Calculated properties

| Formula | Symmetry | Case | experiment | Functional | V/N [Å^3/atom] |
|---|---|---|---|---|---|
| calcium palladium germanide CaPd2Ge2 | P4/nmm | - | - | r2SCAN meta-GGA | 18.8 |
| K2P4O11 | Fdd2 | - | - | r2SCAN meta-GGA | 16.3 |
| cesium chromium fluoride CsCrF3 | I4/mcm | - | - | r2SCAN+rVV10 | 16.3 |
| AlSrSbTe4 | P21/c | - | - | r2SCAN meta-GGA | 35.1 |
| sodium indium sulfide NaIn3S4 | I422 | - | - | r2SCAN+rVV10 | 23.5 |
| manganese ruthenium nitride Mn3RuN | P-4m2 | - | - | DFT (PBE) | 11.3 |
| lead fluoride PbF4 | I41/amd | - | PbF4 (I4/mmm): volume 14.48 Å³/atom (diffraction) | r2SCAN+rVV10 | 12.9 |
| Ir2B3 | Cm | no spin | - | r2SCAN meta-GGA | 10.3 |
| sodium manganese platinum oxide NaMnPt2O6 | Cmmm | - | - | r2SCAN meta-GGA | 11.2 |
| Mn-Ni-Al compound MnNi2Al3 | P-3m1 | - | - | r2SCAN meta-GGA | 12.6 |
| VCrBO7 | P1 | spin-restricted | - | r2SCAN+U | 14.0 |
| zinc manganese oxide ZnMn3O4 | P-1 | - | - | r2SCAN+U | 13.6 |